rVV10 gives Hf2S5SeV (space group Cm, monoclinic) (at 2 GPa) a density of states within about 0.2 eV of the Fermi level of 0.474 states/eV per atom, a spin polarisation near the Fermi level of 93.12 % and a largest spin moment on one atom of 1.108 μB. DFT-r2SCAN predicts that AlB2-type CrB2 (space group P6/mmm) (+3% biaxial strain in the (0001) plane, other dimensions held) has a density of states within about 0.2 eV of the Fermi level of 0.332 states/eV per atom, a mean Fermi velocity of 4.122 10⁵ m/s, a spin polarisation near the Fermi level of 46.05 % and a largest spin moment on one atom of 2.299 μB. When unstrained CrB2 (hexagonal C32 (AlB2-type), P6/mmm) is measured, the ordered moment is 0.5 μB (single crystal, for Cr, neutron scattering).